Simulation summary

At the HSE06 hybrid DFT level, BaGa4O7 [C2/c] shows a mean atomic volume of 15.1 A^3/atom. According to r2SCAN meta-GGA, PrAu2In4 [Pnma] has a mean atomic volume of 23.2 A^3/atom. Experimentally, it has a volume of 22.42 Å³/atom (293 K, diffraction). At the HSE06 hybrid DFT level, Ba5In4Te4S7 [Imm2] shows a mean atomic volume of 32.2 A^3/atom. When it is measured, the volume is 31.43 Å³/atom (293 K, diffraction). At the DFT (PBEsol) level, Ag2Au3Zn3 [Immm] shows a mean atomic volume of 15.7 A^3/atom. According to r²SCAN+U, Zn2Cr5(PO4)6 [P-1] has a mean atomic volume of 10.9 A^3/atom. At the r2SCAN meta-GGA level, BaCu2S2 [I4/mmm] shows a mean atomic volume of 19.1 A^3/atom. In experiments on BaCu2S2 (Pnma), the volume is 19.51 Å³/atom (diffraction). At the r2SCAN meta-GGA level, Pd5TlP [P4/mmm] shows a mean atomic volume of 15.9 A^3/atom. At the r²SCAN+rVV10 level, Ge3Te2Se [P-3m1] shows a mean atomic volume of 24.6 A^3/atom. At the r²SCAN0 level, rhombohedral perovskite BiAlO3 shows a mean atomic volume of 11.0 A^3/atom. According to r²SCAN+U, Ca3LaCr2Ti2O12 [P1] has a mean atomic volume of 11.2 A^3/atom. At the r2SCAN meta-GGA level, Mg3Pd4Au [Pmmm] shows a mean atomic volume of 15.8 A^3/atom. At the r2SCAN meta-GGA level, HfCuGeAs [P4/nmm] shows a mean atomic volume of 16.3 A^3/atom. According to r2SCAN meta-GGA, Ti4NbC3N2 [R-3m] has a mean atomic volume of 10.1 A^3/atom. At the r2SCAN meta-GGA level, PrRh5P2 [Immm] shows a mean atomic volume of 15.6 A^3/atom. According to r²SCANh, Mg2CdS3 [P-3m1] has a mean atomic volume of 18.5 A^3/atom. According to r2SCAN meta-GGA, BiMgO3 [R3] has a mean atomic volume of 12.6 A^3/atom.